LuTaS4 (C2/c, #15), +0.5% [001] uniaxial strain | optB88-vdW | volume per atom: 21.0 Å3/atom
CaAgN (P4_2/mmc, #131) | DFT-PBEsol | volume per atom: 17.0 Å3/atom
LaIn2 (Fd-3m, #227) | optB88-vdW | volume per atom: 27.9 Å3/atom
Hg2Zn4S5Se (R3m, #160), -1% equibiaxial strain in (0001) | CAM-B3LYP | volume per atom: 22.2 Å3/atom
TaNi2Al (Immm) | DFT-PBEsol | volume per atom: 13.0 Å3/atom
GaPbIO6 (P312) | r2SCAN+rVV10 | volume per atom: 13.7 Å3/atom
TlScF6 (R-3, #148), external pressure of 15 GPa | MACE-MPA-0 (machine-learned potential) | volume per atom: 12.1 Å3/atom
TaHfCN (R3m) | DFT-PBEsol | volume per atom: 11.2 Å3/atom
MoPd2Zn (I4/mmm) | MACE-MPA-0 (machine-learned potential) | volume per atom: 15.0 Å3/atom
L11 PtCu (R-3m), +4.5% biaxial strain in the (11-20) plane | optB88-vdW | volume per atom: 15.1 Å3/atom
CaReF6 (R-3, #148), -2% equibiaxial strain in (11-20) | HSEsol | volume per atom: 17.2 Å3/atom
B2 RuGa (Pm-3m) | DFT-r2SCAN | volume per atom: 13.5 Å3/atom [measured: volume 13.64 Å³/atom (diffraction)]
Mg2PdAl (P63/mmc) | PET-OMat-S (machine-learned potential) | volume per atom: 18.3 Å3/atom
GeSe2 (P6_3mc, #186), -3% equibiaxial strain in (0001) | optPBE-vdW | volume per atom: 23.4 Å3/atom
SnZrS2Te2 (Cm, #8) | SCAN+rVV10 | volume per atom: 28.3 Å3/atom
BaCd2O3 (Immm, #71) | r2SCAN+rVV10 | volume per atom: 15.4 Å3/atom